Computed values

| crystal | symmetry | case | theory | remark | result | experimental value |
|---|---|---|---|---|---|---|
| Ga3SbS4 | #139 | - | PBE | doubtful | average DOS within approximately ±0.2 eV of the Fermi level 0.478 states/eV per atom | - |
| rock-salt PbTe(001) surface | - | 12.9 Å film | PBEsol | - | ionization potential 4.61 eV | PbTe (Fm-3m): ionisation energy 5 eV (photoemission threshold) |
| Li2AuGa | #216 | - | optB88-vdW | - | theoretical band gap Eg 0.00 eV | - |
| tetragonal HfO2(100) surface | - | 5.3 Å film | LDA | - | mean nearest-neighbour distance 2.072 Å; separation of the film's two opposite outermost atomic planes 3.590 Å; shortest nearest-neighbor distance 2.022 Å | - |
| GeSi2(001) surface | #12 | 11.5 Å film, hydrogen-capped | vdW-DF-cx | doubtful: it includes the strain energy of another functional's geometry | surface energy γ relative to the bulk crystal and gas-phase H2 0.294 J m⁻² | - |
| rock-salt MgS | - | neutral native Mg interstitial, 54-atom cell | PBE+D3 | - | maximum site-projected spin moment 0.000 μB | - |
| NbBi(110) surface | #109 | 8.2 Å film | r2SCAN | - | electron work function 3.87 eV | - |
| NbWAl6 | #123 | neutral Nb vacancy, 32-atom cell | PBEsol | - | average DOS within approximately ±0.4 eV of the Fermi level 0.413 states/eV per atom | - |
| LaPtIn | P-62m | Pb substituting for In, 16.7% Pb | r2SCAN | - | lattice parameter a 7.762 Å; lattice parameter c 4.166 Å; avg. dopant–NN distance (12 neighbors) 3.276 Å; ΔV_atom/V_atom 0.725 % | - |
| MgAg2Al | Fm-3m | (110) surface, 4.6 Å film | EAM (force field) | - | surface formation energy 0.74 J m⁻² | - |
| RhCoAl2 | #123 | - | PBE | - | net spin moment 0.06 μ_B/atom | - |
| Y2Sc2AlInN6 | #5 | - | PBE | - | average nearest-neighbor distance around In (CN = 6) 2.404 Å; average nearest-neighbor distance around Al (CN = 6) 2.232 Å | - |
| BeTe | #216 | - | PBE0@PBE | - | theoretical band gap Eg 3.24 eV | band gap 2.8 eV (zinc blende, 300 K, indirect, optical reflection) |
| ordered InAs0.5P0.5(11-20) surface | #156 | 4.2 Å film | r2SCAN | - | conduction band minimum below the vacuum level 3.49 eV | - |
| MgZn2O3(100) surface | #36 | 4.9 Å film | WC | - | conduction band minimum below the vacuum level 3.86 eV | - |
| Ge2SiC(11-20) surface | #156 | 7.2 Å film | PBE | - | mean nearest-neighbour distance 2.073 Å; separation of the film's two opposite outermost atomic planes 6.696 Å; shortest nearest-neighbor distance 1.911 Å | - |
| Al2Cu | Cmcm | (010) surface, 17.5 Å film | PBEsol | - | surface formation energy 1.28 J m⁻² | - |
| AlRhCo2 | Pmmm | (110) surface, 8.4 Å film | PBEsol | - | theoretical band gap Eg 0.00 eV | - |
| InSbTe3 | #160 | nanosheet, 1 layer | optB88-vdW | - | cleavage energy 0.39 J m⁻² | - |
| NaNO2 | #44 | - | PBEsol | - | V/N 13.3 A^3/atom | volume 13.92 Å³/atom (diffraction) |
| ilmenite NiTiO3 | #148 | - | PBE | - | lattice parameter a 5.063 Å; lattice parameter c 13.82 Å; theoretical density 5.020 g/cm^3; mean nearest-neighbour distance 1.915 Å; shortest nearest-neighbor distance 1.881 Å | a = 5.044, c = 13.819 Å (ilmenite), density 5.08 g/cm³ |
| Na2Ag3Cl5(010) surface | #12 | 7.9 Å film | PBE+D3 | doubtful: it includes the strain energy of another functional's geometry | surface formation energy 0.56 J m⁻² | - |
| HgZnS2 | P3m1 | - | PBEsol | - | lattice parameter a 3.948 Å; lattice parameter c 6.578 Å | - |
| SnCSi6 | #160 | - | GFN1-xTB (tight binding) | - | average DOS within approximately ±0.4 eV of the Fermi level 0.350 states/eV per atom | - |
| Hf2Sn2S7Se | #8 | neutral S vacancy (site 4 of 5), 24-atom cell | LAK | - | theoretical largest Eg near the Fermi energy 0.279 eV; theoretical HOMO-LUMO energy gap ΔEHL 0.000 eV | - |
| ReSSe | #164 | nanosheet, 2 layers | PBEsol | - | electron work function 4.14 eV | - |
| Cs2Cd2I5Br | I4/mmm | - | WC | doubtful: it includes the strain energy of another functional's geometry | energy relative to the composition-weighted average of CsCdBr3 and CsCdI3 in their Pm-3m forms 4.993 meV/atom | - |
| SnGeSTe | R3m | - | PET-MAD-S 1.6 (machine-learned potential) | doubtful: it relaxed to a cell whose proportions differ from the given one's by over 8%; without LO-TO splitting | highest optical phonon frequency at Γ 222 cm-1 | - |
| In5AlN6 | #156 | C dopant on a N site (site 1 of 6), 1 in 18 | PBEsol | doubtful | total spin magnetic moment of the cell 0.143 μB; maximum site-projected spin moment 0.041 μB | - |
| hexagonal CdTe(10-10) surface | #186 | 3.9 Å film | LDA | - | theoretical direct gap Eg,dir 1.724 eV | CdTe (P63mc): band gap 1.47 eV (film, UV-Vis absorption) |
| Y2InGa3N6 | P31m | - | PET-OMAD-S (machine-learned potential) | - | heat of formation -0.71 eV/atom | - |
| HfSeTe | - | Nb substituting for Hf in a sheet, 25% Nb | LDA | doubtful | electron work function 5.09 eV | - |